Simulation summary

[hybrid DFT (HSE06)] monoclinic TlAs3O8 (C2/c): volume = 14.6 Å³ per atom
[r²SCAN+rVV10] tetragonal Sm16MoZn7Sb32 (I-42m): volume = 26.8 Å³ per atom
[DFT-LDA] orthorhombic SrAu2 (Imma): volume = 22.9 Å³ per atom [observed: volume 24.15 Å³/atom (diffraction)]
[r²SCAN+rVV10] monoclinic CsIn5S8 (C2/m): volume = 24.0 Å³ per atom
[r²SCAN+rVV10] monoclinic MoO2(NO3)2 (P21/c): volume = 13.2 Å³ per atom
[DFT (PBEsol)] orthorhombic CaCuIn2 (Cmcm): volume = 21.5 Å³ per atom [observed: volume 22.09 Å³/atom (diffraction)]
[r²SCAN+rVV10] monoclinic Sc3GeSe2 (C2/m): volume = 20.5 Å³ per atom
[DFT (r2SCAN)] orthorhombic LiNb15N16 (Fmm2): volume = 10.6 Å³ per atom
[DFT (r2SCAN)] tetragonal SrRh4Zn8 (I4/mmm): volume = 15.8 Å³ per atom
[DFT (r2SCAN)] monoclinic KSbP2S6 (P21): volume = 25.7 Å³ per atom [observed: volume 24.63 Å³/atom (293 K, diffraction)]
[DFT (r2SCAN)] sulvanite-type Cu3VTe4 (P-43m): volume = 25.8 Å³ per atom
[DFT (r2SCAN)] monoclinic Ca2MnIrO6 (P21/c): volume = 10.9 Å³ per atom